Relaxed structures from a DFT study of interstitial Cu in Sb2Se3 (Pnma)

They can include metastable forms and reference structures, such as a clean host or a free molecule. Learned potentials proposed many of the starting structures, and made any amorphous part.

A periodic cell (CuSb24Se36, charge +3), relaxed in HSE06:
61
Lattice="0 0 -11.609 0 -11.9659 0 -12.0115 0 0" pbc="T T T"
Sb -4.351 -0.966 -11.263
Sb -4.327 -9.037 -11.217
Sb -4.223 -4.996 -11.097
Se -10.547 -5.05 -10.86
Se -10.493 -9.156 -10.794
Se -10.491 -1.034 -10.85
Se -6.686 -5.012 -10.339
Se -6.702 -8.923 -10.163
Se -6.672 -1.04 -10.166
Sb -0.082 -11.103 -10.07
Sb -11.715 -3.042 -9.56
Se -3.475 -10.978 -9.491
Sb -11.732 -7.005 -9.473
Se -3.518 -6.954 -9.417
Se -3.521 -3.051 -9.426
Cu -8.948 -9.3 -8.982
Se -9.548 -7.074 -7.973
Se -9.578 -3.035 -7.949
Sb -5.573 -10.964 -7.81
Sb -5.613 -6.966 -7.754
Sb -5.626 -2.982 -7.792
Se -9.007 -11.083 -7.438
Se -0.652 -5.08 -7.278
Se -0.63 -9.042 -7.178
Se -0.634 -1.015 -7.187
Se -4.422 -8.938 -6.498
Se -4.425 -1.026 -6.516
Se -4.488 -4.958 -6.414
Sb -10.307 -4.99 -6.248
Sb -10.378 -8.959 -5.954
Sb -10.388 -1.223 -5.991
Se -7.552 -10.99 -5.533
Sb -1.754 -11.003 -5.447
Sb -1.822 -7.006 -5.339
Sb -1.831 -3.018 -5.293
Se -7.564 -6.987 -5.205
Se -7.566 -3.047 -5.204
Se -11.44 -3.109 -4.27
Se -11.466 -11.015 -4.244
Se -11.471 -7.005 -4.226
Sb -6.426 -5.024 -3.836
Sb -6.541 -8.855 -3.69
Sb -6.546 -1.152 -3.725
Se -2.562 -9.018 -3.556
Se -2.494 -5.015 -3.516
Se -2.514 -1.052 -3.545
Se -8.697 -9.06 -2.257
Se -8.612 -4.998 -2.291
Se -8.683 -0.958 -2.258
Sb -0.38 -8.875 -2.175
Sb -0.364 -1.118 -2.036
Sb -0.403 -5.012 -1.837
Se -5.54 -7.122 -1.722
Se -5.517 -2.883 -1.725
Se -5.413 -10.977 -1.476
Se -1.536 -11.011 -0.721
Se -1.528 -7.024 -0.593
Se -1.544 -2.995 -0.568
Sb -7.845 -6.973 -0.528
Sb -7.807 -3.049 -0.501
Sb -7.781 -11.024 -0.426

A periodic cell (CuSb24Se36, charge +2, net moment 1 μB), relaxed in HSE06:
61
Lattice="0 0 -11.609 0 -11.9659 0 -12.0115 0 0" pbc="T T T"
Sb -4.212 -8.959 -11.152
Sb -4.274 -4.965 -11.168
Sb -4.281 -0.982 -11.17
Se -10.555 -9.004 -10.972
Se -10.517 -1.028 -10.952
Se -10.516 -5.004 -10.944
Se -6.621 -4.989 -10.112
Se -6.624 -0.994 -10.107
Se -6.564 -8.954 -10.041
Sb -11.725 -11.039 -9.589
Sb -11.734 -6.946 -9.592
Sb -11.678 -3.009 -9.597
Se -3.451 -10.972 -9.379
Se -3.447 -6.965 -9.377
Se -3.483 -2.99 -9.384
Cu -8.874 -8.987 -9.284
Se -9.537 -10.979 -8.065
Se -9.536 -7.001 -8.077
Se -9.522 -2.993 -8.026
Sb -5.573 -10.946 -7.783
Sb -5.569 -6.961 -7.784
Sb -5.589 -2.972 -7.791
Se -0.664 -8.971 -7.284
Se -0.626 -5.008 -7.308
Se -0.624 -0.972 -7.293
Se -4.448 -8.95 -6.424
Se -4.45 -4.949 -6.416
Se -4.454 -0.982 -6.42
Sb -10.345 -8.967 -6.19
Sb -10.322 -4.892 -6.2
Sb -10.308 -1.075 -6.206
Sb -1.727 -10.956 -5.398
Sb -1.733 -6.956 -5.401
Sb -1.769 -2.976 -5.328
Se -7.534 -11.009 -5.191
Se -7.531 -7.02 -5.186
Se -7.547 -3.032 -5.16
Se -11.331 -3.002 -4.377
Se -11.372 -10.97 -4.337
Se -11.373 -6.978 -4.343
Sb -6.404 -9.009 -3.836
Sb -6.387 -5.03 -3.835
Sb -6.399 -1.026 -3.84
Se -2.525 -8.963 -3.614
Se -2.431 -4.959 -3.583
Se -2.441 -1.013 -3.584
Se -8.521 -8.984 -2.237
Se -8.509 -5.004 -2.222
Se -8.513 -0.998 -2.22
Sb -0.394 -8.956 -2.108
Sb -0.352 -4.973 -1.905
Sb -0.358 -0.968 -1.913
Se -5.358 -10.961 -1.485
Se -5.354 -7.003 -1.503
Se -5.37 -2.994 -1.489
Se -1.516 -10.923 -0.652
Se -1.519 -6.977 -0.655
Se -1.539 -2.963 -0.622
Sb -7.723 -11.016 -0.485
Sb -7.71 -6.98 -0.487
Sb -7.704 -3.02 -0.419

A periodic cell (CuSb24Se36, charge +1), relaxed in HSE06:
61
Lattice="0 0 -11.609 0 -11.9659 0 -12.0115 0 0" pbc="T T T"
Sb -4.308 -4.969 -11.169
Sb -4.315 -8.982 -11.096
Sb -4.31 -0.956 -11.099
Se -10.509 -8.994 -10.986
Se -10.511 -5.013 -10.955
Se -10.515 -1.035 -10.991
Se -6.68 -4.989 -10.141
Se -6.67 -1.118 -10.05
Se -6.678 -8.86 -10.045
Sb -11.674 -10.995 -9.68
Sb -11.648 -7.011 -9.587
Sb -11.653 -3.008 -9.591
Se -3.513 -6.958 -9.374
Se -3.518 -2.998 -9.374
Cu -7.55 -10.982 -9.339
Se -3.526 -10.962 -9.335
Se -9.56 -10.977 -8.049
Se -9.497 -6.983 -8.04
Se -9.497 -3.006 -8.047
Sb -5.615 -6.927 -7.754
Sb -5.62 -2.991 -7.752
Sb -5.544 -10.938 -7.549
Se -0.594 -8.977 -7.271
Se -0.611 -4.977 -7.284
Se -0.595 -0.979 -7.276
Se -4.414 -8.877 -6.379
Se -4.441 -4.955 -6.397
Se -4.417 -1.026 -6.384
Sb -10.256 -4.998 -6.267
Sb -10.267 -8.914 -6.202
Sb -10.26 -1.081 -6.225
Sb -1.696 -6.95 -5.363
Sb -1.688 -2.973 -5.367
Sb -1.676 -10.943 -5.339
Se -7.456 -11.005 -5.169
Se -7.515 -7.014 -5.141
Se -7.52 -3.025 -5.143
Se -11.33 -6.977 -4.355
Se -11.329 -2.989 -4.35
Se -11.336 -10.965 -4.314
Sb -6.353 -8.984 -3.787
Sb -6.362 -5.016 -3.801
Sb -6.352 -1.048 -3.799
Se -2.472 -8.942 -3.583
Se -2.446 -4.966 -3.594
Se -2.477 -0.992 -3.588
Se -8.56 -8.98 -2.303
Se -8.537 -5 -2.259
Se -8.562 -1.023 -2.311
Sb -0.365 -8.933 -1.986
Sb -0.37 -0.961 -1.998
Sb -0.371 -4.947 -1.927
Se -5.438 -10.972 -1.453
Se -5.425 -6.996 -1.477
Se -5.423 -2.985 -1.472
Sb -7.872 -10.999 -0.641
Se -1.526 -10.924 -0.648
Se -1.545 -6.936 -0.634
Se -1.544 -2.951 -0.635
Sb -7.786 -6.968 -0.459
Sb -7.789 -3.057 -0.467

A periodic cell (CuSb24Se36, net moment 1 μB), relaxed in HSE06:
61
Lattice="0 0 -11.609 0 -11.9659 0 -12.0115 0 0" pbc="T T T"
Sb -4.321 -8.951 -11.238
Sb -4.33 -4.952 -11.223
Sb -4.339 -0.982 -11.242
Se -10.519 -8.99 -10.981
Se -10.472 -5.009 -10.959
Se -10.459 -1.015 -10.83
Se -6.676 -8.983 -10.209
Se -6.711 -5.028 -10.181
Se -6.687 -1.015 -10.197
Sb -11.625 -6.991 -9.589
Se -3.529 -10.979 -9.46
Sb -11.686 -10.89 -9.472
Sb -11.683 -3.104 -9.527
Se -3.515 -6.995 -9.44
Se -3.594 -2.997 -9.43
Se -9.523 -10.955 -8.03
Se -9.517 -6.974 -8.029
Se -9.526 -2.984 -8.018
Sb -5.675 -10.92 -7.89
Sb -5.628 -6.967 -7.86
Sb -5.744 -3.008 -7.897
Se -0.609 -8.95 -7.357
Se -0.627 -4.999 -7.341
Se -0.659 -0.972 -7.329
Se -4.601 -0.988 -6.563
Se -4.497 -8.967 -6.504
Se -4.53 -4.953 -6.514
Sb -10.28 -8.925 -6.272
Sb -10.335 -4.936 -6.185
Sb -10.341 -1.013 -6.217
Sb -1.784 -10.92 -5.35
Sb -1.805 -2.935 -5.412
Sb -1.769 -6.917 -5.324
Se -7.562 -11.021 -5.246
Se -7.559 -7.039 -5.218
Se -7.583 -3.053 -5.222
Se -11.426 -10.957 -4.364
Se -11.392 -6.965 -4.378
Se -11.437 -2.962 -4.398
Sb -6.341 -1.046 -4.003
Sb -6.424 -9.022 -3.864
Sb -6.433 -5.043 -3.856
Se -2.751 -0.98 -3.792
Se -2.489 -8.933 -3.573
Se -2.496 -4.938 -3.591
Se -8.567 -9.017 -2.308
Se -8.571 -5.017 -2.293
Se -8.481 -1.046 -2.317
Sb -0.355 -8.882 -1.92
Sb -0.391 -4.964 -1.898
Cu -1.697 -1.586 -1.856
Se -5.434 -7.007 -1.569
Sb -11.457 -0.344 -1.601
Se -5.413 -10.993 -1.55
Se -5.407 -3.022 -1.539
Se -1.469 -10.873 -0.626
Se -1.574 -6.941 -0.648
Sb -7.783 -11.014 -0.535
Sb -7.782 -7.03 -0.505
Sb -7.764 -3.06 -0.494
Se -1.617 -3.299 -0.35

A periodic cell (CuSb24Se36, charge -1), relaxed in HSE06:
61
Lattice="0 0 -11.609 0 -11.9659 0 -12.0115 0 0" pbc="T T T"
Sb -4.322 -8.966 -11.251
Sb -4.35 -0.986 -11.268
Sb -4.283 -4.939 -11.227
Se -10.566 -8.99 -10.973
Se -10.479 -5.008 -11
Se -10.421 -1.024 -10.771
Se -6.678 -8.989 -10.212
Se -6.691 -5.032 -10.193
Se -6.691 -1.017 -10.204
Sb -11.659 -6.978 -9.571
Sb -11.731 -3.107 -9.634
Se -3.544 -10.986 -9.46
Sb -11.713 -10.922 -9.45
Se -3.527 -7.001 -9.435
Se -3.596 -2.993 -9.425
Se -9.539 -10.939 -8.025
Se -9.539 -6.959 -8.037
Se -9.577 -3.011 -8.044
Sb -5.696 -10.918 -7.908
Sb -5.651 -6.975 -7.884
Sb -5.769 -3.027 -7.929
Se -0.621 -8.943 -7.377
Se -0.675 -5.02 -7.294
Se -0.694 -0.979 -7.349
Se -4.617 -0.998 -6.576
Se -4.519 -8.968 -6.523
Se -4.555 -4.959 -6.525
Sb -10.315 -8.916 -6.26
Sb -10.372 -4.916 -6.186
Sb -10.38 -1.023 -6.244
Sb -1.819 -2.961 -5.396
Sb -1.848 -10.971 -5.265
Sb -1.769 -6.955 -5.3
Se -7.562 -11.025 -5.239
Se -7.561 -7.047 -5.21
Se -7.59 -3.056 -5.229
Se -11.435 -10.955 -4.408
Se -11.4 -6.977 -4.358
Se -11.449 -2.957 -4.397
Sb -6.29 -1.05 -4.071
Sb -6.39 -9.024 -3.869
Sb -6.425 -5.045 -3.879
Se -2.728 -1.015 -3.721
Se -2.517 -4.953 -3.585
Se -2.492 -8.97 -3.523
Se -8.553 -9.014 -2.331
Se -8.558 -5.021 -2.296
Se -8.452 -1.076 -2.333
Sb -0.419 -4.946 -1.865
Cu -1.369 -1.387 -1.864
Sb -0.336 -8.957 -1.784
Se -5.415 -10.989 -1.555
Se -5.417 -7.01 -1.581
Sb -11.207 -0.136 -1.569
Se -5.398 -3.026 -1.532
Sb -7.831 -11.033 -0.597
Se -1.501 -10.929 -0.573
Se -1.592 -6.913 -0.609
Sb -7.764 -7.035 -0.517
Sb -7.757 -3.08 -0.48
Se -1.64 -3.214 -0.415

A periodic cell (CuSb24Se36, charge +3), relaxed in DD-RSH-CAM:
61
Lattice="0 0 -11.609 0 -11.9659 0 -12.0115 0 0" pbc="T T T"
Sb -4.34 -0.973 -11.261
Sb -4.292 -9.032 -11.234
Sb -4.216 -4.996 -11.102
Se -10.547 -5.058 -10.869
Se -10.495 -1.03 -10.857
Se -10.52 -9.151 -10.821
Se -6.682 -5.011 -10.331
Se -6.665 -8.918 -10.176
Se -6.67 -1.041 -10.163
Sb -0.095 -11.101 -10.063
Sb -11.723 -3.044 -9.564
Se -3.459 -10.982 -9.488
Sb -11.751 -7.014 -9.48
Se -3.506 -6.955 -9.415
Se -3.514 -3.051 -9.421
Cu -8.925 -9.291 -9.003
Se -9.56 -7.061 -7.966
Se -9.576 -3.036 -7.95
Sb -5.569 -10.961 -7.814
Sb -5.617 -6.968 -7.754
Sb -5.635 -2.977 -7.79
Se -9.018 -11.098 -7.421
Se -0.665 -5.069 -7.274
Se -0.634 -9.041 -7.18
Se -0.639 -1.018 -7.187
Se -4.42 -8.938 -6.486
Se -4.424 -1.023 -6.508
Se -4.488 -4.957 -6.409
Sb -10.312 -4.991 -6.24
Sb -10.378 -8.954 -5.951
Sb -10.385 -1.226 -5.99
Se -7.543 -10.998 -5.535
Sb -1.768 -11.007 -5.439
Sb -1.831 -7.001 -5.341
Sb -1.842 -3.022 -5.298
Se -7.562 -6.992 -5.216
Se -7.565 -3.044 -5.211
Se -11.452 -3.112 -4.255
Se -11.47 -11.016 -4.236
Se -11.474 -7.002 -4.223
Sb -6.415 -5.024 -3.842
Sb -6.535 -8.864 -3.694
Sb -6.539 -1.146 -3.725
Se -2.57 -9.018 -3.554
Se -2.505 -5.018 -3.51
Se -2.523 -1.051 -3.54
Se -8.698 -9.056 -2.257
Se -8.612 -4.999 -2.294
Se -8.684 -0.958 -2.255
Sb -0.38 -8.885 -2.17
Sb -0.358 -1.112 -2.039
Sb -0.399 -5.014 -1.833
Se -5.527 -7.118 -1.729
Se -5.512 -2.889 -1.726
Se -5.406 -10.978 -1.485
Se -1.552 -11.009 -0.722
Se -1.536 -7.025 -0.584
Se -1.545 -2.993 -0.559
Sb -7.839 -6.969 -0.527
Sb -7.81 -3.048 -0.497
Sb -7.777 -11.02 -0.425

A periodic cell (CuSb24Se36, charge +2, net moment 1 μB), relaxed in DD-RSH-CAM:
61
Lattice="0 0 -11.609 0 -11.9659 0 -12.0115 0 0" pbc="T T T"
Sb -4.187 -8.963 -11.17
Sb -4.274 -4.963 -11.168
Sb -4.282 -0.992 -11.172
Se -10.58 -9.018 -11.021
Se -10.512 -5.01 -10.966
Se -10.513 -1.03 -10.971
Se -6.531 -8.954 -10.061
Se -6.635 -4.989 -10.106
Se -6.638 -0.991 -10.102
Sb -11.713 -11.031 -9.594
Sb -11.71 -6.966 -9.594
Sb -11.674 -3.01 -9.606
Se -3.446 -10.982 -9.376
Se -3.441 -6.964 -9.373
Se -3.465 -2.994 -9.373
Cu -8.866 -8.985 -9.291
Se -9.554 -10.996 -8.039
Se -9.549 -6.98 -8.041
Se -9.533 -2.993 -8.017
Sb -5.586 -10.949 -7.783
Sb -5.582 -6.959 -7.784
Sb -5.602 -2.973 -7.792
Se -0.666 -8.969 -7.275
Se -0.624 -4.994 -7.307
Se -0.628 -0.986 -7.297
Se -4.44 -8.95 -6.431
Se -4.446 -4.945 -6.418
Se -4.45 -0.986 -6.423
Sb -10.331 -8.97 -6.185
Sb -10.31 -4.91 -6.181
Sb -10.306 -1.062 -6.19
Sb -1.732 -10.969 -5.398
Sb -1.736 -6.945 -5.394
Sb -1.775 -2.976 -5.317
Se -7.544 -11.007 -5.185
Se -7.54 -7.016 -5.181
Se -7.557 -3.028 -5.158
Se -11.342 -3 -4.371
Se -11.382 -10.962 -4.322
Se -11.378 -6.991 -4.328
Sb -6.387 -9.006 -3.84
Sb -6.373 -5.025 -3.838
Sb -6.382 -1.022 -3.842
Se -2.522 -8.964 -3.617
Se -2.465 -4.958 -3.563
Se -2.467 -1.01 -3.565
Se -8.53 -8.982 -2.252
Se -8.518 -4.995 -2.232
Se -8.523 -0.996 -2.231
Sb -0.395 -8.95 -2.092
Sb -0.349 -4.966 -1.914
Sb -0.353 -0.973 -1.917
Se -5.335 -10.968 -1.501
Se -5.333 -6.998 -1.517
Se -5.357 -2.998 -1.5
Se -1.528 -10.934 -0.651
Se -1.53 -6.956 -0.649
Se -1.545 -2.963 -0.607
Sb -7.713 -11.01 -0.497
Sb -7.703 -6.979 -0.501
Sb -7.702 -3.013 -0.417

A periodic cell (CuSb24Se36, charge +1), relaxed in DD-RSH-CAM with forces of up to 0.12 eV/Å left:
61
Lattice="0 0 -11.609 0 -11.9659 0 -12.0115 0 0" pbc="T T T"
Sb -4.3 -4.968 -11.174
Sb -4.3 -8.98 -11.102
Sb -4.296 -0.96 -11.105
Se -10.498 -9.01 -10.979
Se -10.504 -5.017 -10.962
Se -10.505 -1.027 -10.983
Se -6.668 -8.844 -10.062
Se -6.684 -4.991 -10.136
Se -6.662 -1.135 -10.072
Sb -11.707 -10.997 -9.674
Sb -11.653 -7.015 -9.595
Sb -11.659 -3.01 -9.6
Se -3.493 -6.957 -9.372
Se -3.495 -3 -9.371
Cu -7.593 -10.983 -9.334
Se -3.48 -10.961 -9.335
Se -9.615 -10.978 -8.02
Se -9.501 -6.991 -8.039
Se -9.505 -2.999 -8.045
Sb -5.617 -6.93 -7.767
Sb -5.621 -2.984 -7.766
Sb -5.513 -10.934 -7.556
Se -0.605 -8.962 -7.27
Se -0.611 -4.977 -7.289
Se -0.603 -0.992 -7.273
Se -4.402 -8.877 -6.367
Se -4.442 -4.952 -6.394
Se -4.404 -1.019 -6.374
Sb -10.25 -4.999 -6.259
Sb -10.275 -8.915 -6.181
Sb -10.265 -1.079 -6.2
Sb -1.708 -6.947 -5.36
Sb -1.702 -2.977 -5.365
Sb -1.685 -10.941 -5.346
Se -7.453 -11.006 -5.188
Se -7.517 -7.015 -5.157
Se -7.522 -3.028 -5.159
Se -11.345 -10.966 -4.293
Se -11.337 -6.97 -4.338
Se -11.338 -2.997 -4.335
Sb -6.35 -8.984 -3.793
Sb -6.359 -5.016 -3.802
Sb -6.35 -1.049 -3.805
Se -2.471 -8.945 -3.572
Se -2.459 -4.966 -3.576
Se -2.476 -0.986 -3.578
Se -8.575 -8.978 -2.316
Se -8.554 -5.002 -2.27
Se -8.576 -1.025 -2.323
Sb -0.356 -8.928 -1.974
Sb -0.362 -0.963 -1.984
Sb -0.366 -4.945 -1.921
Se -5.411 -10.973 -1.482
Se -5.413 -6.998 -1.483
Se -5.41 -2.981 -1.478
Sb -7.857 -10.997 -0.678
Se -1.538 -10.92 -0.653
Se -1.55 -6.929 -0.623
Se -1.551 -2.95 -0.624
Sb -7.784 -6.963 -0.457
Sb -7.788 -3.064 -0.464

A periodic cell (CuSb24Se36, net moment 1 μB), relaxed in DD-RSH-CAM:
61
Lattice="0 0 -11.609 0 -11.9659 0 -12.0115 0 0" pbc="T T T"
Sb -4.314 -8.953 -11.238
Sb -4.323 -4.954 -11.222
Sb -4.34 -0.983 -11.233
Se -10.515 -8.991 -10.987
Se -10.465 -5.009 -10.966
Se -10.441 -1.012 -10.823
Se -6.681 -8.982 -10.206
Se -6.719 -5.03 -10.176
Se -6.697 -1.015 -10.19
Sb -11.635 -6.989 -9.591
Se -3.52 -10.979 -9.453
Sb -11.695 -10.891 -9.468
Sb -11.691 -3.105 -9.528
Se -3.505 -6.996 -9.433
Se -3.591 -2.998 -9.421
Se -9.518 -10.955 -8.033
Se -9.513 -6.97 -8.034
Se -9.519 -2.983 -8.021
Sb -5.688 -10.915 -7.891
Sb -5.636 -6.965 -7.86
Sb -5.761 -3.012 -7.899
Se -0.612 -8.943 -7.366
Se -0.633 -5.002 -7.347
Se -0.663 -0.971 -7.334
Se -4.609 -0.988 -6.564
Se -4.497 -8.965 -6.496
Se -4.529 -4.951 -6.505
Sb -10.275 -8.924 -6.269
Sb -10.331 -4.936 -6.186
Sb -10.336 -1.012 -6.215
Sb -1.792 -10.915 -5.359
Sb -1.813 -2.938 -5.416
Se -7.562 -11.02 -5.258
Sb -1.774 -6.917 -5.32
Se -7.559 -7.041 -5.225
Se -7.585 -3.055 -5.228
Se -11.424 -10.956 -4.365
Se -11.386 -6.966 -4.375
Se -11.438 -2.96 -4.392
Sb -6.326 -1.044 -4.013
Sb -6.413 -9.022 -3.865
Sb -6.423 -5.043 -3.857
Se -2.77 -0.973 -3.815
Se -2.496 -8.935 -3.565
Se -2.502 -4.935 -3.582
Se -8.576 -9.014 -2.316
Se -8.582 -5.018 -2.302
Se -8.491 -1.044 -2.322
Sb -0.34 -8.886 -1.918
Sb -0.376 -4.966 -1.889
Cu -1.718 -1.584 -1.847
Se -5.407 -10.992 -1.553
Se -5.427 -7.008 -1.574
Sb -11.425 -0.345 -1.601
Se -5.404 -3.02 -1.543
Se -1.457 -10.877 -0.614
Se -1.572 -6.946 -0.641
Sb -7.788 -11.009 -0.536
Sb -7.788 -7.028 -0.508
Sb -7.771 -3.063 -0.496
Se -1.618 -3.321 -0.33

A periodic cell (CuSb24Se36, charge -1), relaxed in DD-RSH-CAM:
61
Lattice="0 0 -11.609 0 -11.9659 0 -12.0115 0 0" pbc="T T T"
Sb -4.316 -8.967 -11.252
Sb -4.347 -0.988 -11.263
Sb -4.279 -4.942 -11.224
Se -10.562 -8.99 -10.974
Se -10.475 -5.009 -11.007
Se -10.41 -1.024 -10.765
Se -6.683 -8.988 -10.209
Se -6.699 -5.035 -10.186
Se -6.698 -1.017 -10.2
Sb -11.671 -6.974 -9.572
Sb -11.741 -3.11 -9.633
Se -3.536 -10.987 -9.455
Sb -11.722 -10.923 -9.446
Se -3.518 -7.001 -9.428
Se -3.592 -2.994 -9.416
Se -9.536 -10.94 -8.025
Se -9.537 -6.954 -8.04
Se -9.569 -3.011 -8.048
Sb -5.709 -10.914 -7.911
Sb -5.658 -6.974 -7.882
Sb -5.785 -3.029 -7.933
Se -0.626 -8.939 -7.381
Se -0.699 -0.978 -7.35
Se -0.68 -5.024 -7.294
Se -4.624 -0.997 -6.579
Se -4.517 -8.968 -6.514
Se -4.555 -4.955 -6.517
Sb -10.309 -8.914 -6.258
Sb -10.367 -4.916 -6.185
Sb -10.374 -1.024 -6.242
Sb -1.826 -2.966 -5.401
Se -7.56 -11.026 -5.25
Sb -1.854 -10.96 -5.277
Sb -1.775 -6.954 -5.298
Se -7.56 -7.05 -5.217
Se -7.591 -3.057 -5.237
Se -11.432 -10.955 -4.41
Se -11.396 -6.975 -4.355
Se -11.452 -2.954 -4.388
Sb -6.275 -1.049 -4.08
Sb -6.378 -9.025 -3.87
Sb -6.417 -5.045 -3.88
Se -2.756 -1.007 -3.747
Se -2.523 -4.952 -3.578
Se -2.498 -8.969 -3.516
Se -8.56 -9.01 -2.338
Se -8.57 -5.021 -2.304
Se -8.46 -1.075 -2.336
Sb -0.403 -4.954 -1.86
Cu -1.385 -1.392 -1.866
Sb -0.315 -8.959 -1.782
Se -5.406 -10.986 -1.559
Se -5.411 -7.009 -1.588
Sb -11.179 -0.133 -1.566
Se -5.395 -3.025 -1.536
Sb -7.836 -11.027 -0.598
Se -1.489 -10.921 -0.557
Se -1.588 -6.919 -0.6
Sb -7.768 -7.033 -0.522
Sb -7.763 -3.083 -0.481
Se -1.641 -3.239 -0.397
